crystal & space group & system & lab value & method & remark & result \\
\hline
intermetallic SrZrFe4 & F-43m, #216 & P = 16 GPa & - & revPBE & - & computed band-gap energy 0.00 eV \\
hafnium titanium silicide (HfTiSi2) & Pmc21, #26 & +2% (001) biaxial strain & - & PET-OMAD-S (machine-learned potential) & - & ΔE vs. the undeformed cell 9.971 meV per atom; average in-plane stress (tensile positive) 5.005 GPa \\
pyrochlore Lu2Hf2O7 & - & - & - & GGA-PBE & - & lowest zone-centre optic mode frequency (negative when imaginary) -38.72 cm⁻¹ \\
Ga2PAs & Cm & -3% biaxial strain in the (100) plane, other dimensions held & GaP0.5As0.5 (alloy, F-43m): smallest direct gap = 2.04 eV (polycrystal, 1e+17 carriers per cm³, 300 K, electroreflectance) & GGA-PBEsol & - & computed min. direct gap 1.295 eV \\
Sr2ZrTiO6 & Pmm2 & - & - & r2SCAN meta-GGA & doubtful: it includes the strain energy of another functional's geometry & formation enthalpy -3.53 eV/atom \\
LaCu2Sn2 & P4/nmm & +4.5% uniaxial strain along [001] & - & LAK & - & computed band-gap energy 0.00 eV \\
ZrTiO4 & C2/m & +1.5% biaxial strain in the (010) plane & unstrained ZrTiO4 (alloy, Pbcn): band gap = 3.65 eV (diffuse reflectance at room temperature) & HSE03 & - & computed min. direct gap 4.881 eV \\
iron platinum phosphide (FePtP) & P-62m, #189 & - & - & LAK & - & electronic density of states near the Fermi level (within about 0.2 eV) 0.320 states/eV per atom; spin polarisation near the Fermi level 32.87 %; largest local magnetic moment (spin contribution) 3.070 μ_B \\
LiCu4PAs2 & P4/mmm & at 4 GPa & - & optB86b-vdW & - & electronic density of states near the Fermi level (within about 0.2 eV) 0.454 states/eV per atom \\
Sc2In2AlGaN6 & Cm, #8 & - & - & HSE06 hybrid DFT & - & computed band-gap energy 2.78 eV \\
cadmium vanadium oxide (CdVO3) & Cmmm, #65 & - & - & DFT-LDA & - & largest local magnetic moment (spin contribution) 1.071 μ_B; ΔE relative to Cmcm 307.6 meV per atom \\
potassium chromium arsenide (KCrAs) & P4/nmm, #129 & - & - & DFT-LDA & - & electronic density of states near the Fermi level (within about 0.2 eV) 0.831 states/eV per atom; largest local magnetic moment (spin contribution) 2.230 μ_B \\
NbMoCN & C2, #5 & -2% (001) biaxial strain & - & rSCAN & - & volume per atom 10.3 Å3/atom \\
intermetallic AgAl3 & C2/m, #12 & +1.6% (001) biaxial strain & - & GGA-PBEsol & - & longest center-to-vertex distance in the Al coordination polyhedron 2.969 Å; lattice strain Δd/d0 of the (001) planes -1.316 % \\
CrB & Cmcm & -1.6% biaxial strain in the (001) plane & - & SevenNet-l3i5 (machine-learned potential) & - & ΔE vs. the undeformed cell 6.448 meV per atom; average in-plane stress (tensile positive) -7.825 GPa \\
barium selenide (BaSe3) & P-421m, #113 & +1.5% axial strain in the [100] direction & unstrained BaSe3 (P-421m): volume = 28.15 Å³/atom (diffraction) & GGA-PBEsol & - & volume per atom 27.1 Å3/atom \\
titanium chromium phosphide (TiCrP) & P-62m, #189 & P = 5 GPa & TiCrP (P-62m) at ambient pressure: volume = 12.96 Å³/atom (diffraction) & r2SCAN meta-GGA & - & volume per atom 12.4 Å3/atom \\
tantalum tungsten sulfide (Ta3WS8) & Imm2, #44 & +1.2% (010) biaxial strain & - & PBE+D3(BJ) & - & ΔE vs. the undeformed cell 4.313 meV per atom; average in-plane stress (tensile positive) 3.173 GPa \\
intermetallic Al2Cu & I4/mmm, #139 & - & - & r2SCAN+D3(BJ) & - & electronic density of states near the Fermi level (within about 0.2 eV) 0.350 states/eV per atom \\
CaHgOS & P63mc & - & - & GGA-PBEsol & - & elastic tensor component C13 50.42 GPa; elastic tensor component C33 104.0 GPa; elastic tensor component C44 14.76 GPa; isotropic Poisson ratio (VRH) 0.366; longitudinal wave speed cL in a polycrystal 3.954 km s⁻¹; transverse sound velocity vt of the polycrystalline aggregate 1.815 km s⁻¹ \\
Mg3Bi2S2Cl8 & C2/m, #12 & - & - & r2SCAN+rVV10 & - & volume per atom 24.2 Å3/atom \\
cadmium manganese selenide (CdMnSe2) & R3m, #160 & - & - & PET-OMat-S (machine-learned potential) & not the ground state & formation enthalpy -0.51 eV/atom \\
fcc Co & - & - & C12 = 160 GPa (298 K), C44 = 92 GPa (298 K); Co (cubic close-packed (fcc), nanocrystalline, Fm-3m): ordered moment = 1.8 μB (film, 21.6 nm, for Co, 300 K, SQUID magnetometry) & GGA-PBEsol & - & elastic tensor component C12 193.1 GPa; elastic tensor component C44 169.0 GPa; largest local magnetic moment (spin contribution) 1.732 μ_B \\
hexagonal Ni2In & P63/mmc & at 2 GPa & - & GGA-PBE & doubtful: the average over energy may be far from the value at the Fermi level itself, and can even change the other way & electronic density of states near the Fermi level (within about 0.2 eV) 0.648 states/eV per atom \\